DFT results

[DFT (PBE)] Li2TaNbO6 (R3), +0.75% biaxial strain in the (0001) plane: lattice constant a = 5.228 Å, c-axis length = 13.90 Å, density = 5.810 g/cm³, mean NN distance = 1.947 Å, shortest O–X distance (X in the first shell) = 1.903 Å, largest O–ligand distance in the first coordination shell = 2.317 Å
[DFT-LDA] Nb2MoRu9 (P4/mmm): average DOS within approximately ±0.4 eV of the Fermi level = 1.039 states/eV per atom
[HSE03] ordered In0.5Al0.5N (P3m1): computed lowest direct bandgap = 1.966 eV [expt.: In0.5Al0.5N (alloy, wurtzite, P63mc): optical gap = 2.56 eV (film, sputtered on sapphire, degenerate n-type 10^20-10^21 cm-3, Burstein-Moss shifted)]
[DFT (r2SCAN)] Ag4MnAuO5 (Cmcm): total magnetic moment per atom = 0.00 μB/atom
[DFT (PBE)] Ni2Cu (I4/mmm): enthalpy of formation = 0.03 eV per atom
[SevenNet-l3i5 (machine-learned potential)] Ba2ZrNbO6 (P4/mmm): volume per atom = 14.9 Å3/atom
[PBE+D3(BJ)] ZrTe2 (P-3m1), +0.75% equibiaxial strain in (0001): strain perpendicular to the (0001) plane = -0.318 %
[DFT (PBE)] MgZnO2 (P4/mmm), -2.4% uniaxial strain along [110], other dimensions held (remark: without LO-TO splitting): highest phonon wavenumber at q = 0 (without LO–TO splitting) = 487 cm⁻¹
[HSE06@PBE] ordered Ge0.25Si0.75C (P3m1), ε = +1.5% along [0001], all other strain components zero: computed lowest direct bandgap = 4.341 eV
[SCAN] ordered Ba0.5Sr0.5HfO3 (P4/mmm), +0.5% [001] uniaxial strain: strain energy = 0.305 meV atom⁻¹, uniaxial stress (tension positive) = 1.625 GPa
[SevenNet-0 (machine-learned potential)] MgYAuPb (F-43m), +1% equibiaxial strain in (001): strain energy = 0.239 meV atom⁻¹, direction-averaged in-plane stress σ_ip (positive for tension) = 0.187 GPa
[CHGNet 0.3.0 (machine-learned potential)] Si3Ge2Sn (P3m1): volume per atom = 23.6 Å3/atom
[DFT (PBE)] RhCo (P-6m2), +0.5% biaxial strain in the (11-20) plane: total magnetic moment per atom = 1.25 μB/atom
[DFT (PBEsol)] LiFePO4 (I-4), no spin: volume per atom = 11.6 Å3/atom [expt.: LiFePO4 (Pnma): volume = 10.41 Å³/atom (diffraction)]
[PBE+SOC] face-centered cubic Ir: average DOS within approximately ±0.2 eV of the Fermi level = 0.958 states/eV per atom, avg. Fermi velocity v_F = 7.056 10⁵ m/s
[DFT (PBE)] tetragonal perovskite BaTiO3, +1% equibiaxial strain in (110): volume per atom = 13.7 Å3/atom [expt.: unstrained BaTiO3 (P4mm): volume = 12.86 Å³/atom (diffraction)]